Calculated properties

## Ba3Cu2AgO6 [C2/m]
r2SCAN+rVV10 results
calculated bandgap: 0.00 eV

## Ti2NP [P6_3/mmc, no. 194]
OFR2 results
calculated bandgap: 0.00 eV

## MgCd3SeTe3 [P3m1], -0.75% uniaxial strain along [11-20]
HSEsol results
calculated bandgap: 1.34 eV

## HfPt2S6 [R-3]
r2SCAN+D3(BJ) results
calculated bandgap: 1.46 eV

## SeS [P1, no. 1], +3% biaxial strain in the (010) plane, other dimensions held
HSE06+D3 results
calculated bandgap: 2.49 eV

## Ti3SeO5 [P31m, no. 157]
DD-PBE0 results
calculated bandgap: 3.18 eV

## BePb2Zn2Te5 [R3m, no. 160]
HSE06 results
calculated bandgap: 0.58 eV

## Ir2In2B [Immm, no. 71], at 3 GPa
WC results
calculated bandgap: 0.00 eV

## Mg4BiPN6 [Cm, no. 8]
HSE06 results
calculated bandgap: 2.49 eV

## SrAg2GeS3Se [P1]
HSE06 results
calculated bandgap: 1.19 eV

## KBiSe2 [R3m, no. 160], at 4.5 GPa
DD-RSH-CAM results
calculated bandgap: 1.80 eV
measured: KBiSe2 (R-3m) at ambient pressure: band gap = 1.09 eV (powder, diffuse reflectance)

## CdZnSn2O6 [R3, no. 146], on the lattice of CoZnSn2O6
r2SCAN+rVV10 results
calculated bandgap: 2.26 eV